First-principles data

Calculations on B2 RuTa in Pm-3m, #221 with r²SCAN yield a formation energy per atom of -0.3 eV/atom.
With GGA-PBE, we obtain for AlGa3P3As in R3m, #160 (-4.5% biaxial strain in the (11-20) plane) a calculated lowest direct bandgap of 0.969 eV.
Calculations on GaIn3Cd2O8 in R-3m, #166 (+1.6% biaxial strain in the (0001) plane) with GGA-PBE yield a calculated lowest direct bandgap of 0.865 eV.
With HSE06@PBE, we obtain for GeBi4Te7 in P-3m1, #164 (+1% biaxial strain in the (0001) plane) (remark: doubtful: the step to a band edge, which was taken from another method's bands, may not hold here) a calculated band gap of 0.6 eV. When unstrained GeBi4Te7 (P-3m1) is measured, the band gap is 0.21 eV (powder, temperature dependence of resistivity in the intrinsic region).
Calculations on thiospinel Ti2CuS4 with PET-OMat-S (machine-learned potential) yield a formation energy per atom of -1.2 eV/atom.
Calculations on WVO5 in I4mm, #107 with r²SCAN yield a formation energy per atom of -2.2 eV/atom.
Calculations on NbTaN2 in Imm2, #44 with MACE-MPA-0+D3(BJ) (machine-learned potential) yield a volume of 11 A^3/atom.
With GFN1-xTB (tight binding), we obtain for W4S3Se5 in P3m1, #156 a volume of 18 A^3/atom.
With GGA-PBEsol, we obtain for Ti2Zr2HfN5 in R-3m, #166 (-1.6% biaxial strain in the (0001) plane) a relative change in the (0001) interplanar spacing of 1.273 %.
With GGA-PBEsol, we obtain for ThCr2Si2-type Cu2BaS2 (+2% uniaxial strain along [100], other dimensions held) a lowest optical phonon frequency at Γ (imaginary shown as negative) of 71.78 cm⁻¹.
Calculations on HgZnTe2 in P3m1 (+1.5% biaxial strain in the (0001) plane) with PET-OMAD-S (machine-learned potential) yield a volume of 32 A^3/atom.
With MACE-MPA-0 (machine-learned potential), we obtain for Al2GaInMg2O8 in Pm, #6 a VRH shear modulus G of 68.46 GPa and an E_VRH of 180.1 GPa.
With GGA-PBE, we obtain for BaCaHf2O6 in P4/mmm a volume of 14 A^3/atom.
With r2SCAN+D3(BJ), we obtain for RuO4 in C2/c (-1.6% uniaxial strain along [001]) a total energy per atom referenced to zero strain of 0.485 meV per atom and an axial stress under uniaxial loading (tensile positive) of -0.446 GPa.
With GGA-PBEsol, we obtain for PbSiC2 in P3m1, #156 a lattice constant a of 3.385 angstrom, a unit-cell parameter c of 11.28 angstrom, a ρ_calc of 7.695 g/cm3 and a nearest-neighbor distance averaged over all atoms of 2.002 angstrom.
Calculations on a sheet of InGe2SbS5 with GGA-PBEsol (remark: doubtful) yield an ionisation energy of 6.1 eV.